First-principles data

When trigonal Zr3SeTe5 (space group P3m1) (under biaxial strain of -0.8% in the (0001) plane) is calculated with r2SCAN+D3(BJ), the near-Fermi-level density of states (DOS, window half-width ≈ 0.2 eV) is 0.219 states/eV per atom, the strain energy Es is 1.291 meV atom⁻¹ and the half-trace of the in-plane stress tensor (compression negative) is -0.816 GPa.
We ran TM on LaPdZn2Si (space group Imm2) and found that its near-Fermi-level density of states (DOS, window half-width ≈ 0.2 eV) is 0.517 states/eV per atom.
We ran PBEsol+SOC on LaYMn2Co2Sb4 (space group C222) and found that its near-Fermi-level density of states (DOS, window half-width ≈ 0.2 eV) is 0.999 states/eV per atom, its highest spin moment of any atom is 2.910 Bohr magnetons and its maximum magnitude of the site-projected orbital moment is 0.057 Bohr magnetons.
When tetragonal Nb3Cu2 intermetallic (space group I4/mmm) (using the V3Cu2 cell parameters) is calculated with PBEsol, the near-Fermi-level density of states (DOS, window half-width ≈ 0.2 eV) is 0.620 states/eV per atom, the polarization-averaged intraband plasma energy is 6.184 eV, the free-carrier plasma energy in the ab plane is 6.500 eV, the ρ0λ averaged over transport directions is 7.864 10⁻¹⁶ Ω m², the basal-plane ρλ is 7.120 10⁻¹⁶ Ω m² and the product of resistivity and electron mean free path along the c direction is 9.939 10⁻¹⁶ Ω m².
We ran r2SCAN+rVV10 on fcc Ir (space group Fm-3m) (+1.6% uniaxial strain along [110], other dimensions held) and found that its near-Fermi-level density of states (DOS, window half-width ≈ 0.2 eV) is 0.911 states/eV per atom, its avg. Fermi velocity vF is 7.882 10⁵ m/s, its polarization-averaged intraband plasma energy is 10.59 eV, its ρ0λ averaged over transport directions is 3.756 10⁻¹⁶ Ω m², its strain energy Es is 7.744 meV atom⁻¹ and its longitudinal stress in uniaxial tension (+) or compression (−) is 10.82 GPa. When Ir (Fm-3m) is measured, the product of resistivity and mean free path is 3.8 10⁻¹⁶ Ω m² (film, 295 K, by Fuchs' model, Fuchs-Sondheimer fit of resistivity against thickness).
We ran r2SCAN on rhombohedral CaAu4Sb2 (calcium gold antimonide) (space group R-3m) and found that its near-Fermi-level density of states (DOS, window half-width ≈ 0.2 eV) is 0.196 states/eV per atom.
When tetragonal CaCo2GeP (space group I4mm) (using the SrCo2GeP cell parameters) is calculated with WC, the near-Fermi-level density of states (DOS, window half-width ≈ 0.2 eV) is 0.532 states/eV per atom.
We ran r2SCAN+SOC on TiMo2Ru3 (space group P4/mmm) and found that its near-Fermi-level density of states (DOS, window half-width ≈ 0.2 eV) is 0.815 states/eV per atom.
We ran r2SCAN on tetragonal PdCu2In intermetallic (space group P4/mmm) and found that its near-Fermi-level density of states (DOS, window half-width ≈ 0.2 eV) is 0.370 states/eV per atom, its avg. Fermi velocity vF is 7.718 10⁵ m/s, its polarization-averaged intraband plasma energy is 7.145 eV, its free-carrier plasma energy in the ab plane is 7.486 eV, its intraband plasma frequency ωp (E ∥ c) is 6.408 eV and its ρ0λ averaged over transport directions is 8.812 10⁻¹⁶ Ω m².
When orthorhombic ordered Hf0.5Ti0.5Nb4 (space group Cmmm) is calculated with HSE06, the near-Fermi-level density of states (DOS, window half-width ≈ 0.2 eV) is 1.177 states/eV per atom.
When rhombohedral PtCoO2 (platinum cobalt oxide) (space group R-3m) (under biaxial strain of +3% in the (10-10) plane) is calculated with r2SCAN (remark: doubtful: the average over energy may be far from the value at the Fermi level itself, and can even change the other way), the near-Fermi-level density of states (DOS, window half-width ≈ 0.2 eV) is 0.174 states/eV per atom.
We ran PBEsol on tetragonal In4PN2Sb (space group P-4m2) and found that its near-Fermi-level density of states (DOS, window half-width ≈ 0.2 eV) is 0.258 states/eV per atom.
When Hg2Pd3 (space group C2/m) (on the lattice of Hg2Ag3) is calculated with HSE06, the near-Fermi-level density of states (DOS, window half-width ≈ 0.2 eV) is 0.346 states/eV per atom.
We ran PBEsol+SOC on orthorhombic ordered GdMnSi2.5Ge0.5 (space group Amm2) and found that its near-Fermi-level density of states (DOS, window half-width ≈ 0.2 eV) is 0.571 states/eV per atom, its highest spin moment of any atom is 6.729 Bohr magnetons and its maximum magnitude of the site-projected orbital moment is 0.055 Bohr magnetons.
We ran r2SCAN on rhombohedral ordered In0.2Ga0.8As0.4Sb0.6 (space group R3m) and found that its near-Fermi-level density of states (DOS, window half-width ≈ 0.2 eV) is 0.025 states/eV per atom.
We ran r2SCAN on rhombohedral CaCu4P2 (calcium copper phosphide) (space group R-3m) (under biaxial strain of +1% in the (0001) plane) and found that its near-Fermi-level density of states (DOS, window half-width ≈ 0.2 eV) is 0.169 states/eV per atom, its strain energy Es is 2.205 meV atom⁻¹ and its half-trace of the in-plane stress tensor (compression negative) is 2.383 GPa.
We ran r2SCAN+D3(BJ) on monoclinic Nb2CdCl6 (niobium cadmium chloride) (space group C2/m) and found that its near-Fermi-level density of states (DOS, window half-width ≈ 0.2 eV) is 0.301 states/eV per atom.
When monoclinic Mo3Ir intermetallic (space group P2/m) is calculated with optB88-vdW, the near-Fermi-level density of states (DOS, window half-width ≈ 0.2 eV) is 0.975 states/eV per atom and the avg. Fermi velocity vF is 4.194 10⁵ m/s.
We ran HSEsol on trigonal ZrNb2Si2C5 (space group P3m1) and found that its near-Fermi-level density of states (DOS, window half-width ≈ 0.2 eV) is 0.274 states/eV per atom.
We ran HISS on monoclinic ZnSbAs2 (space group Cm) and found that its near-Fermi-level density of states (DOS, window half-width ≈ 0.2 eV) is 0.252 states/eV per atom.
We ran SOGGA on TiNi2Al (space group Fm-3m) and found that its near-Fermi-level density of states (DOS, window half-width ≈ 0.2 eV) is 0.850 states/eV per atom and its avg. Fermi velocity vF is 3.054 10⁵ m/s.
We ran LAK on orthorhombic Si7C (space group Amm2) (+1.12% shear deformation between [100] and [001]) and found that its near-Fermi-level density of states (DOS, window half-width ≈ 0.2 eV) is 0.032 states/eV per atom.
When cubic InTe (indium(II) telluride) (space group Fm-3m) is calculated with HSE06, the near-Fermi-level density of states (DOS, window half-width ≈ 0.2 eV) is 0.438 states/eV per atom and the avg. Fermi velocity vF is 10.48 10⁵ m/s.
We ran AM05 on cubic ScHf3N4 (scandium hafnium nitride) (space group Pm-3m) and found that its near-Fermi-level density of states (DOS, window half-width ≈ 0.2 eV) is 0.263 states/eV per atom.
We ran AM05 on orthorhombic BaInGa2Ge (barium indium gallium germanide) (space group Imm2) and found that its near-Fermi-level density of states (DOS, window half-width ≈ 0.2 eV) is 0.306 states/eV per atom.
We ran HSE12s on monoclinic ordered Sr0.25Ca0.75Ge (space group Cm) and found that its near-Fermi-level density of states (DOS, window half-width ≈ 0.2 eV) is 0.336 states/eV per atom.
We ran HISS on tetragonal Cd2AgZn intermetallic (space group P4mm) and found that its near-Fermi-level density of states (DOS, window half-width ≈ 0.2 eV) is 0.209 states/eV per atom and its avg. Fermi velocity vF is 14.25 10⁵ m/s.
We ran LDA on Ru2RhAl3 (space group P4/mmm) and found that its near-Fermi-level density of states (DOS, window half-width ≈ 0.2 eV) is 0.611 states/eV per atom.
When cubic ScRu3C (scandium ruthenium carbide) (space group Pm-3m) is calculated with LDA, the near-Fermi-level density of states (DOS, window half-width ≈ 0.2 eV) is 0.749 states/eV per atom.
We ran HSEsol+SOC on trigonal Hf2TaW2N5 (hafnium tantalum tungsten nitride) (space group P3m1) and found that its near-Fermi-level density of states (DOS, window half-width ≈ 0.2 eV) is 0.243 states/eV per atom.
When orthorhombic V2Cu intermetallic (space group Fmmm) (using the V2Pd cell parameters) is calculated with HSE06, the near-Fermi-level density of states (DOS, window half-width ≈ 0.2 eV) is 0.634 states/eV per atom and the avg. Fermi velocity vF is 4.155 10⁵ m/s.
We ran r2SCAN+D3(BJ) on η-AuSn4 (space group Ccce) and found that its near-Fermi-level density of states (DOS, window half-width ≈ 0.2 eV) is 0.394 states/eV per atom.